Computed values

* CsNi3FeO8 (space group R-3m): r2SCAN+U largest atomic magnetic moment 3.96 μB, spontaneous magnetization 0.00 T, energy change from FM to the most stable non-FM ordering -10 meV per magnetic atom
* NiCrO2 (space group P21/m): r2SCAN (remark: the magnetic order is undecided) largest atomic magnetic moment 2.39 μB, spontaneous magnetization 0.00 T, energy change from FM to the most stable non-FM ordering -27 meV per magnetic atom
* AlNb7V7AsO32 (space group P1): r2SCAN+U (remark: the magnetic order is undecided) largest atomic magnetic moment 1.46 μB, spontaneous magnetization 0.05 T, energy change from FM to the most stable non-FM ordering -15 meV per magnetic atom
* Mo7Si16AsO48 (space group P1): HSE06 (remark: the magnetic order is undecided) largest atomic magnetic moment 1.00 μB, spontaneous magnetization 0.01 T, energy change from FM to the most stable non-FM ordering -14 meV per magnetic atom
* hexagonal UPt3: PBEsol (remark: the magnetic order is undecided) largest atomic magnetic moment 1.19 μB, spontaneous magnetization 0.22 T, magnitude of the spin polarisation P at the Fermi energy 64 %, energy change from FM to the most stable non-FM ordering 2 meV per magnetic atom [measured: ordered moment 0.02 μB (single crystal, for U, approximate, neutron diffraction)]
* Ba5Sc2NbO9Br2 (space group P4mm): r2SCAN+rVV10 (remark: the magnetic order is undecided) largest atomic magnetic moment 0.69 μB, spontaneous magnetization 0.03 T, magnitude of the spin polarisation P at the Fermi energy 81 %, energy change from FM to the most stable non-FM ordering 0.0 meV per magnetic atom
* CuPd(NO3)4 (space group P21): r2SCAN+U+rVV10 (remark: the magnetic order is undecided) largest atomic magnetic moment 0.71 μB, spontaneous magnetization 0.05 T, energy change from FM to the most stable non-FM ordering 0.0 meV per magnetic atom
* GdLu7Mo12O48 (space group P1): r2SCAN (remark: the magnetic order is undecided) largest atomic magnetic moment 6.85 μB, spontaneous magnetization 0.06 T, energy change from FM to the most stable non-FM ordering 0.0 meV per magnetic atom
* Ti2Fe3Si (space group P63/mmc): r2SCAN largest atomic magnetic moment 2.14 μB, spontaneous magnetization 0.61 T, magnitude of the spin polarisation P at the Fermi energy 34 %
* NaSr7Ir4Ta4O24 (space group P1): r2SCAN (remark: the magnetic order is undecided) largest atomic magnetic moment 0.12 μB, spontaneous magnetization 0.02 T, magnitude of the spin polarisation P at the Fermi energy 65 %, energy change from FM to the most stable non-FM ordering 3 meV per magnetic atom
* Ba3Ir2O9 (space group P-3m1): r2SCAN largest atomic magnetic moment 0.95 μB, spontaneous magnetization 0.00 T, energy change from FM to the most stable non-FM ordering -139 meV per magnetic atom
* Ti2Be3Ga (space group P63/mmc): r2SCAN (remark: the magnetic order is undecided) largest atomic magnetic moment 0.90 μB, spontaneous magnetization 0.40 T, magnitude of the spin polarisation P at the Fermi energy 35 %, energy change from FM to the most stable non-FM ordering 1 meV per magnetic atom
* CsFeGe2O6 (space group I41/a): r2SCAN+U largest atomic magnetic moment 3.80 μB, spontaneous magnetization 0.00 T, energy change from FM to the most stable non-FM ordering -4 meV per magnetic atom
* Ni11Ge2BTe3 (space group Amm2): r2SCAN (remark: the magnetic order is undecided) largest atomic magnetic moment 0.25 μB, spontaneous magnetization 0.05 T, magnitude of the spin polarisation P at the Fermi energy 10 %, energy change from FM to the most stable non-FM ordering -1 meV per magnetic atom
* Mg5Mo6O15 (space group I-4m2): r2SCAN (remark: the magnetic order is undecided) largest atomic magnetic moment 0.31 μB, spontaneous magnetization 0.08 T, energy change from FM to the most stable non-FM ordering -3 meV per magnetic atom
* Mg2NiS2O6F8 (space group C2/m): r2SCAN+rVV10 largest atomic magnetic moment 0.99 μB, spontaneous magnetization 0.00 T
* VO(HCO2)2 (space group P4212): r2SCAN+U+rVV10 (remark: the magnetic order is undecided) largest atomic magnetic moment 0.73 μB, spontaneous magnetization 0.09 T, energy change from FM to the most stable non-FM ordering 0.0 meV per magnetic atom
* Bi7Ni3GaSiO24 (space group P2/c): r2SCAN+U (remark: the magnetic order is undecided) largest atomic magnetic moment 1.68 μB, spontaneous magnetization 0.00 T, magnitude of the spin polarisation P at the Fermi energy 0.00 %, energy change from FM to the most stable non-FM ordering -5 meV per magnetic atom
* Ta15V2In2 (space group P4/mmm): r2SCAN (remark: the magnetic order is undecided) largest atomic magnetic moment 0.52 μB, spontaneous magnetization 0.00 T, magnitude of the spin polarisation P at the Fermi energy 0.00 %, energy change from FM to the most stable non-FM ordering -2 meV per magnetic atom
* TiMn (space group Pm-3m): r2SCAN (remark: the magnetic order is undecided) largest atomic magnetic moment 2.53 μB, spontaneous magnetization 0.40 T, magnitude of the spin polarisation P at the Fermi energy 76 %, energy change from FM to the most stable non-FM ordering 1 meV per magnetic atom
* Ca7MnHf6N14 (space group R-3): r2SCAN (remark: the magnetic order is undecided) largest atomic magnetic moment 2.91 μB, spontaneous magnetization 0.10 T, energy change from FM to the most stable non-FM ordering 0.0 meV per magnetic atom
* CoThN (space group P42/mmc): r2SCAN largest atomic magnetic moment 1.22 μB, spontaneous magnetization 0.00 T, magnitude of the spin polarisation P at the Fermi energy 0.00 %, energy change from FM to the most stable non-FM ordering -78 meV per magnetic atom
* Cs2MnSe2 (space group Ibam): r2SCAN+rVV10 largest atomic magnetic moment 4.21 μB, spontaneous magnetization 0.00 T, energy change from FM to the most stable non-FM ordering -126 meV per magnetic atom
* Ca8Gd15AuO32 (space group R-3m): HSE06 (remark: the magnetic order is undecided) largest atomic magnetic moment 6.87 μB, spontaneous magnetization 0.24 T, energy change from FM to the most stable non-FM ordering -4 meV per magnetic atom
* CrAs (space group P63/mmc): r2SCAN largest atomic magnetic moment 2.83 μB, spontaneous magnetization 0.00 T, magnitude of the spin polarisation P at the Fermi energy 0.00 %, energy change from FM to the most stable non-FM ordering -25 meV per magnetic atom [measured: CrAs (MnP type, Pnma): ordered moment 1.67 μB (for Cr, double helix); CrAs (zincblende, F-43m): saturation magnetisation 0.704 T]
* Ba2Ir9Al9 (space group P4/nmm): r2SCAN+rVV10 (remark: the magnetic order is undecided) largest atomic magnetic moment 0.09 μB, spontaneous magnetization 0.00 T, magnitude of the spin polarisation P at the Fermi energy 10 %
* NbTe2 (space group P63/mmc): r2SCAN+rVV10 (remark: the magnetic order is undecided) largest atomic magnetic moment 0.63 μB, spontaneous magnetization 0.12 T, magnitude of the spin polarisation P at the Fermi energy 31 %, energy change from FM to the most stable non-FM ordering 0.0 meV per magnetic atom
* Ag2SnF8 (space group C2/m): r2SCAN largest atomic magnetic moment 0.54 μB, spontaneous magnetization 0.00 T, energy change from FM to the most stable non-FM ordering -4 meV per magnetic atom
* PdSc2Te2 (space group I4/mmm): r2SCAN+rVV10 largest atomic magnetic moment 0.15 μB, spontaneous magnetization 0.00 T, magnitude of the spin polarisation P at the Fermi energy 0.00 %, energy change from FM to the most stable non-FM ordering -5.1 meV per magnetic atom
* ThCr2Si2 (space group I4/mmm): r2SCAN largest atomic magnetic moment 3.01 μB, spontaneous magnetization 0.00 T, magnitude of the spin polarisation P at the Fermi energy 0.00 %, energy change from FM to the most stable non-FM ordering -333 meV per magnetic atom [measured: ordered moment 1.2 μB (for Cr, give or take 0.15, at 1.5 K, by neutron diffraction, on a powder)]
* Ba2EuZn2 (space group Cmcm): r2SCAN largest atomic magnetic moment 6.92 μB, spontaneous magnetization 0.00 T, magnitude of the spin polarisation P at the Fermi energy 0.00 %, energy change from FM to the most stable non-FM ordering -16 meV per magnetic atom
* CoNi2OsRhPt4 (space group I4mm): r2SCAN (remark: the magnetic order is undecided) largest atomic magnetic moment 2.22 μB, spontaneous magnetization 0.00 T, magnitude of the spin polarisation P at the Fermi energy 0.00 %, energy change from FM to the most stable non-FM ordering -1 meV per magnetic atom